Calculated properties

(10-10)-oriented PtTe surface (P63/mmc)
functional: r2SCAN
surface energy per unit area: 0.41 J m-2

CsYAc2Sb2Te2 (R-3m)
functional: r2SCAN+rVV10
volume: 39.3 Å^3/atom

(101)-oriented Zn2Sn3Sb2O13 surface (P-1)
functional: r2SCAN
surface energy per unit area: 1.44 J m-2

RbBa4Nb13O22 (I4mm)
functional: r2SCAN
ΔEf: -2.69 eV per atom

Be2GeSiN4 (Pmn21)
functional: r2SCAN
ΔEf: -1.07 eV per atom

(11-20)-oriented InTa4S8 surface (R3m)
functional: r2SCAN
remark: on (11−20), C next to Ta, H to In
DFT-r2SCAN energy of side-by-side CH4 dissociation products: -0.12 eV

Dy2O3 (Pbcn)
functional: DD-r2SCANH
remark: 4f levels left out
calculated energy band gap: 7.02 eV
measured: Dy2O3 (Ia-3): band gap 4.9 eV (optical edge)

BaSc6Se9 (P-62m)
functional: r2SCAN
net magnetic moment μ: 0.00 Bohr magnetons per atom

La2Pd4Ga3 (Cmce)
functional: r2SCAN
D_calc: 8.78 g cm⁻³
ΔE vs. competing phases: 38 meV/atom
energy of cohesion: 4.49 eV per atom
electronic density of states at the Fermi level N(EF): 0.64 per eV per atom

BeTe (P42/mnm)
functional: HSE06
net magnetic moment μ: 0.00 Bohr magnetons per atom

Sr3GeSe (Pnma)
functional: HSE06
calculated energy band gap: 0.64 eV

AsTe2 (C2/m)
functional: r2SCAN+D4
volume: 30.5 Å^3/atom

Gd2O5 (C2/m)
functional: r2SCAN+rVV10
largest site-resolved magnetic moment: 6.84 μ_B
magnetisation μ0M: 0.00 T
energy of the lowest non-ferromagnetic order relative to the ferromagnetic state: -6 meV per magnetic atom

Tl2S (R3m)
functional: vdW-DF-cx
sliding barrier ΔE_slide: 1.93 meV Å⁻²
sliding energy barrier (higher value if there are two interlayer gaps): 1.93 meV Å⁻²

LiFeIr3Al (P3m1), (10-10) surface
functional: r2SCAN
surface energy per unit area: 2.54 J m-2

(310)-oriented rutile SnO2 surface
functional: r2SCAN
surface energy per unit area: 1.64 J m-2

MgBeC (P4/nmm)
functional: DD-r2SCANH
DD-r2SCANH minimum direct gap minus fundamental gap: 0.38 eV

(01-15)-oriented Y2Mg2Si2Te surface (R-3m)
functional: r2SCAN
remark: on (01−15), with the saddle 0.07 eV below the gas
r2SCAN NH3(g) dissociative chemisorption barrier: 0.00 eV

X1-Lu2SiO5
functional: r2SCAN+rVV10
Wulff-shape surface energy Σγ_hkl A_hkl/ΣA_hkl: 1.23 J m-2
percentage of total facet area from the dominant form in the equilibrium morphology: 32 %
equilibrium crystal shape (ECS) flatness: 1.13
elongation of the equilibrium morphology: 1.52
sphericity of the Wulff shape: 0.86
formation energy of a 5 nm nanoparticle: -3.533 eV per atom

KNb2O5 (Cmcm), (010) surface
functional: r2SCAN
workfunction: 0.92 eV

TbLuBr3 (C2/m), compare: mixture
functional: LDA against the same mixture relaxed again
LDA energy relative to the mixture of competing phases: 39 meV/atom

InTh2N3 (P3m1)
functional: HSE06
calculated energy band gap: 1.57 eV

TlGaCl6 (P-1)
functional: r2SCAN+rVV10
D_calc: 3.92 g cm⁻³
ΔE vs. competing phases: 26 meV/atom
energy of cohesion: 2.78 eV per atom

Mg11PdW12O48 (P2)
functional: r2SCANh
calculated energy band gap: 2.62 eV